Rh3Ni3O8 (#212); r2SCAN meta-GGA; average volume per atom: 10.6 A^3/atom
samarium(III) oxide (Sm2O3) (#206); DFT (PBEsol); average volume per atom: 16.1 A^3/atom [lab value: volume = 16.25 Å³/atom (diffraction)]
dicalcium stannide (Ca2Sn) (#85); r2SCAN+rVV10; average volume per atom: 34.2 A^3/atom
Pd4Sb (C2/m); r2SCAN meta-GGA; average volume per atom: 16.0 A^3/atom
BiLaO2I2 (#99); r2SCAN+D4; average volume per atom: 25.8 A^3/atom
AgCu3TiS4 (P-43m); HSE06 hybrid DFT; average volume per atom: 19.2 A^3/atom
YBaGe (#139); r2SCAN meta-GGA; average volume per atom: 33.2 A^3/atom
SnGa2Ir2 (#60); r2SCAN meta-GGA; average volume per atom: 16.8 A^3/atom
BaMoO3 (P4/mmm); r2SCAN+U; average volume per atom: 13.6 A^3/atom
Bi4Pd3 (#12); r2SCAN meta-GGA; average volume per atom: 23.7 A^3/atom
selenious anhydride (SeO2) (#87); r2SCAN+rVV10; average volume per atom: 35.7 A^3/atom [lab value: SeO2 (P42/mbc): volume = 14.75 Å³/atom (286 K, diffraction)]
Al5MnF18 (#2); r2SCAN0; average volume per atom: 11.5 A^3/atom
Cu2HgSiS4 (Pmn21); r2SCAN meta-GGA; average volume per atom: 19.2 A^3/atom
Hf4HgCd2TlN2 (C2/m); DFT-LDA; average volume per atom: 16.9 A^3/atom
Ca6VO8 (Fm-3m); r2SCAN+U; average volume per atom: 13.8 A^3/atom
TiYSbO6 (#149); r2SCAN+rVV10; average volume per atom: 12.4 A^3/atom